Computed values

According to PET-MAD-S 1.6 (machine-learned potential), NbMo2Al (Ama2) has a Hill-averaged shear modulus G_H of 109.3 GPa, a Hill Young's modulus E_H of 271.8 GPa, a ν_H of 0.243, a speed of sound (longitudinal, polycrystalline) of 6.296 km/s, a polycrystalline transverse sound velocity of 3.666 km/s and a θ_D^el of 481.3 K.
At the PET-MAD-S 1.6 (machine-learned potential) level, MgHg₂ZnTe₄ (Pmm2, no. 25) shows a Hill-averaged shear modulus G_H of 14.73 GPa, a Hill Young's modulus E_H of 39.42 GPa, a highest Γ-point phonon frequency of the simulation cell of 251.3 1/cm, a ν_H of 0.338, a speed of sound (longitudinal, polycrystalline) of 3.101 km/s and a polycrystalline transverse sound velocity of 1.534 km/s.
At the MACE-MPA-0 (machine-learned potential) level, LaLuSi₂O₇ (C2, no. 5) shows a Hill-averaged shear modulus G_H of 52.82 GPa, a Hill Young's modulus E_H of 139.5 GPa, a ν_H of 0.321, a speed of sound (longitudinal, polycrystalline) of 6.122 km/s, a polycrystalline transverse sound velocity of 3.147 km/s and a θ_D^el of 439.1 K.
At the PET-OMat-S (machine-learned potential) level, NaAg₂BiBr₆ (R3, no. 146) shows a Hill-averaged shear modulus G_H of 4.74 GPa, a Hill Young's modulus E_H of 13.29 GPa, a stiffness matrix element C11 of 29.77 GPa, a stiffness matrix element C12 of 20.27 GPa, a stiffness matrix element C13 of 18.31 GPa and a stiffness matrix element C33 of 30.05 GPa.
According to PET-MAD-S 1.6 (machine-learned potential), Sr₄CaS₅ (I4/mmm, no. 139) has a Hill-averaged shear modulus G_H of 36.00 GPa, a Hill Young's modulus E_H of 88.43 GPa, a stiffness matrix element C11 of 99.37 GPa, a stiffness matrix element C12 of 41.96 GPa, a stiffness matrix element C13 of 21.00 GPa and a stiffness matrix element C33 of 121.2 GPa.
According to PBEsol, magnesite (MgCO₃) (pressure: 10 GPa) has a Hill-averaged shear modulus G_H of 81.82 GPa, a Hill Young's modulus E_H of 209.7 GPa, a stiffness matrix element C11 of 332.0 GPa, a stiffness matrix element C12 of 112.2 GPa and a stiffness matrix element C13 of 100.3 GPa. Measurements on MgCO3 (calcite type, R-3c) at ambient pressure find a shear modulus of 67.93 GPa (298 K, Hill average of single-crystal stiffnesses, ultrasonic pulse). Measurements on MgCO3 (magnesite, R-3c) at ambient pressure find a Young's modulus of 169.7 GPa, a C11 of 259 GPa (298 K), a C12 of 75.6 GPa (298 K) and a C13 of 58.8 GPa (298 K).
According to SevenNet-l3i5 (machine-learned potential), Ag₂ZnHfTe₄ (I4̄, no. 82) has a Hill-averaged shear modulus G_H of 9.43 GPa, a Hill Young's modulus E_H of 26.13 GPa, a stiffness matrix element C11 of 45.34 GPa, a stiffness matrix element C12 of 33.62 GPa, a stiffness matrix element C13 of 34.45 GPa and a stiffness matrix element C33 of 47.02 GPa.
According to SevenNet-l3i5 (machine-learned potential), Mg₃Ir₂PtIn₃ (P6̄2m, no. 189) has a Hill-averaged shear modulus G_H of 29.03 GPa, a Hill Young's modulus E_H of 79.48 GPa, a stiffness matrix element C11 of 177.3 GPa, a stiffness matrix element C12 of 105.8 GPa, a stiffness matrix element C13 of 84.24 GPa and a stiffness matrix element C33 of 92.70 GPa.
At the PBEsol level, Cs₄AuI₂Cl (P2/m, no. 10) shows a Hill-averaged shear modulus G_H of 4.97 GPa, a Hill Young's modulus E_H of 12.93 GPa, a highest Γ-point phonon frequency of the simulation cell of 95.10 1/cm, a ν_H of 0.300, a speed of sound (longitudinal, polycrystalline) of 2.009 km/s and a polycrystalline transverse sound velocity of 1.073 km/s.
According to SevenNet-l3i5 (machine-learned potential), Cr2Rh (Fd-3m) has a Hill-averaged shear modulus G_H of 81.68 GPa, a Hill Young's modulus E_H of 219.7 GPa, a stiffness matrix element C11 of 330.7 GPa, a stiffness matrix element C12 of 189.2 GPa, a stiffness matrix element C44 of 89.89 GPa and a ν_H of 0.345.
At the SevenNet-0 (machine-learned potential) level, Zn₃Se₂Te (Imm2, no. 44) shows a Hill-averaged shear modulus G_H of 17.90 GPa, a Hill Young's modulus E_H of 48.21 GPa, a ν_H of 0.347, a speed of sound (longitudinal, polycrystalline) of 3.825 km/s, a polycrystalline transverse sound velocity of 1.851 km/s and a θ_D^el of 210.4 K.
At the PET-OMAD-S (machine-learned potential) level, Hf2TiAlC4 (Pmmm) shows a Hill-averaged shear modulus G_H of 135.2 GPa, a Hill Young's modulus E_H of 339.3 GPa, a ν_H of 0.255, a speed of sound (longitudinal, polycrystalline) of 6.804 km/s, a polycrystalline transverse sound velocity of 3.903 km/s and a θ_D^el of 576.5 K.
According to PET-MAD-S 1.6 (machine-learned potential), Cs₂KLa₃TeSe₅ (Cm, no. 8) has a Hill-averaged shear modulus G_H of 19.83 GPa, a Hill Young's modulus E_H of 49.43 GPa, a highest Γ-point phonon frequency of the simulation cell of 156.5 1/cm, an E_mix (ref. Cs₂KLa₃Te₆ and Cs₂KLa₃Se₆, both C2/m) of 2.924 meV per atom, a ν_H of 0.246 and a speed of sound (longitudinal, polycrystalline) of 3.517 km/s.
According to MACE-MPA-0 (machine-learned potential), Ba₂YAuO₆ (Fm3̄m, no. 225) has a Hill-averaged shear modulus G_H of 58.91 GPa, a Hill Young's modulus E_H of 153.4 GPa, a stiffness matrix element C11 of 243.1 GPa, a stiffness matrix element C12 of 72.40 GPa, a stiffness matrix element C44 of 45.80 GPa and a ν_H of 0.302.
At the r2SCAN level, wurtzite GaP (P6₃mc, no. 186) shows a Hill-averaged shear modulus G_H of 58.14 GPa, a Hill Young's modulus E_H of 143.0 GPa, a total energy per atom referenced to the zinc-blende (B3) structure of 10.23 meV per atom, a ν_H of 0.230 and a Vickers hardness H_V from an empirical formula of 8.778 GPa. Experiment gives GaP (F-43m) a Young's modulus of 140 GPa and a Poisson's ratio of 0.244 (isotropic average of measured elastic constants). Experiment gives GaP (sphalerite, F-43m) a Vickers hardness of 940 kgf/mm² (50 g load, square pyramid). Experiment gives GaP (zincblende, F-43m) a shear modulus of 58 GPa (isotropic polycrystal average).
According to PET-OMAD-S (machine-learned potential), CoAl3 (Cmcm) has a Hill-averaged shear modulus G_H of 56.14 GPa, a Hill Young's modulus E_H of 147.0 GPa, a ν_H of 0.309, a speed of sound (longitudinal, polycrystalline) of 6.851 km/s, a polycrystalline transverse sound velocity of 3.600 km/s and a θ_D^el of 504.6 K.
According to PET-OMat-S (machine-learned potential), YPdRhGe2 (I-4m2) has a Hill-averaged shear modulus G_H of 43.25 GPa, a Hill Young's modulus E_H of 115.8 GPa, a stiffness matrix element C11 of 159.3 GPa, a stiffness matrix element C12 of 80.81 GPa, a stiffness matrix element C13 of 104.5 GPa and a stiffness matrix element C33 of 195.2 GPa.
According to PET-OMat-S (machine-learned potential), HfTi₂Zn₃ (P3̄m1, no. 164) has a Hill-averaged shear modulus G_H of 49.06 GPa, a Hill Young's modulus E_H of 128.6 GPa, a stiffness matrix element C11 of 206.7 GPa, a stiffness matrix element C12 of 76.58 GPa, a stiffness matrix element C13 of 56.07 GPa and a stiffness matrix element C33 of 229.1 GPa.
According to PET-OMat-S (machine-learned potential), GaAl₂As₂Bi (Cm, no. 8) has a Hill-averaged shear modulus G_H of 32.47 GPa, a Hill Young's modulus E_H of 81.08 GPa, a ν_H of 0.248, a speed of sound (longitudinal, polycrystalline) of 4.395 km/s, a polycrystalline transverse sound velocity of 2.542 km/s and a θ_D^el of 281.5 K.
At the MACE-MPA-0 (machine-learned potential) level, Pb₂AsI (R3m, no. 160) shows a Hill-averaged shear modulus G_H of 10.48 GPa, a Hill Young's modulus E_H of 27.98 GPa, a stiffness matrix element C11 of 41.75 GPa, a stiffness matrix element C12 of 20.93 GPa, a stiffness matrix element C13 of 20.02 GPa and a stiffness matrix element C33 of 49.30 GPa.
According to PBEsol, monoclinic Ag₂CO₃ has a Hill-averaged shear modulus G_H of 17.72 GPa, a Hill Young's modulus E_H of 48.81 GPa, a ν_H of 0.377, a speed of sound (longitudinal, polycrystalline) of 3.809 km/s and a polycrystalline transverse sound velocity of 1.690 km/s.
At the SevenNet-0 (machine-learned potential) level, TlPO₄ (I4̄, no. 82) (remark: doubtful: it relaxed to a cell whose proportions differ from the given one's by over 8%) shows a Hill-averaged shear modulus G_H of 7.79 GPa, a Hill Young's modulus E_H of 20.07 GPa, a stiffness matrix element C11 of 33.75 GPa, a stiffness matrix element C12 of 1.81 GPa, a stiffness matrix element C13 of 13.25 GPa and a stiffness matrix element C33 of 18.90 GPa.
At the SevenNet-0 (machine-learned potential) level, MgCd₂ZnS₄ (R3m, no. 160) shows a Hill-averaged shear modulus G_H of 19.15 GPa, a Hill Young's modulus E_H of 51.64 GPa, a stiffness matrix element C11 of 87.32 GPa, a stiffness matrix element C12 of 43.13 GPa, a stiffness matrix element C13 of 37.88 GPa and a stiffness matrix element C33 of 99.11 GPa.
At the PET-OMat-S (machine-learned potential) level, Mn4STe3 (R3m) (remark: not the ground state) shows a Hill-averaged shear modulus G_H of 9.57 GPa, a Hill Young's modulus E_H of 25.80 GPa, a stiffness matrix element C11 of 41.37 GPa, a stiffness matrix element C12 of 18.29 GPa, a stiffness matrix element C13 of 20.75 GPa and a stiffness matrix element C33 of 54.04 GPa.
According to PET-OMAD-S (machine-learned potential), Ta₃NbPt₄ (Fmm2, no. 42) has a Hill-averaged shear modulus G_H of 108.2 GPa, a Hill Young's modulus E_H of 283.1 GPa, a highest Γ-point phonon frequency of the simulation cell of 230.9 1/cm, an E_mix (ref. NbPt and TaPt, both Pmma) of -1.265 meV per atom, a ν_H of 0.308 and a speed of sound (longitudinal, polycrystalline) of 4.599 km/s.
At the SevenNet-0 (machine-learned potential) level, Ba₂CeRuO₆ (Fm3̄m, no. 225) shows a Hill-averaged shear modulus G_H of 49.73 GPa, a Hill Young's modulus E_H of 131.9 GPa, a ν_H of 0.326, a speed of sound (longitudinal, polycrystalline) of 5.411 km/s, a polycrystalline transverse sound velocity of 2.748 km/s and a θ_D^el of 368.3 K.
According to SevenNet-0 (machine-learned potential), ZrNbN₂ (Pmma, no. 51) has a Hill-averaged shear modulus G_H of 109.7 GPa, a Hill Young's modulus E_H of 293.0 GPa, a ν_H of 0.335, a speed of sound (longitudinal, polycrystalline) of 7.642 km/s, a polycrystalline transverse sound velocity of 3.807 km/s and a θ_D^el of 561.3 K.
According to SevenNet-l3i5 (machine-learned potential), Zr₂MoMg (P4/mmm, no. 123) (remark: doubtful: it relaxed to a cell whose proportions differ from the given one's by over 8%) has a Hill-averaged shear modulus G_H of 17.64 GPa, a Hill Young's modulus E_H of 49.27 GPa, a stiffness matrix element C11 of 122.0 GPa, a stiffness matrix element C12 of 89.23 GPa, a stiffness matrix element C13 of 79.63 GPa and a stiffness matrix element C33 of 71.64 GPa.
At the MACE-MPA-0 (machine-learned potential) level, Ti2CoAl8 (P4/mmm) shows a Hill-averaged shear modulus G_H of 71.87 GPa, a Hill Young's modulus E_H of 178.8 GPa, a stiffness matrix element C11 of 195.4 GPa, a stiffness matrix element C12 of 69.90 GPa, a stiffness matrix element C13 of 78.82 GPa and a stiffness matrix element C33 of 202.3 GPa.
According to PET-MAD-S 1.6 (machine-learned potential), LaYPdZn (F4̄3m, no. 216) has a Hill-averaged shear modulus G_H of 16.01 GPa, a Hill Young's modulus E_H of 44.26 GPa, a stiffness matrix element C11 of 84.11 GPa, a stiffness matrix element C12 of 52.20 GPa, a stiffness matrix element C44 of 16.04 GPa and a ν_H of 0.383.
At the PBEsol level, Al₄NPAs₂ (I4̄, no. 82) shows a Hill-averaged shear modulus G_H of 50.29 GPa, a Hill Young's modulus E_H of 128.7 GPa, a stiffness matrix element C11 of 143.3 GPa, a stiffness matrix element C12 of 74.61 GPa and a stiffness matrix element C13 of 76.25 GPa.
According to PBEsol, Ge₃SeTe₂ (Immm, no. 71) has a Hill-averaged shear modulus G_H of 44.92 GPa, a Hill Young's modulus E_H of 107.4 GPa, a ν_H of 0.195, a speed of sound (longitudinal, polycrystalline) of 4.343 km/s, a polycrystalline transverse sound velocity of 2.673 km/s and a θ_D^el of 303.1 K.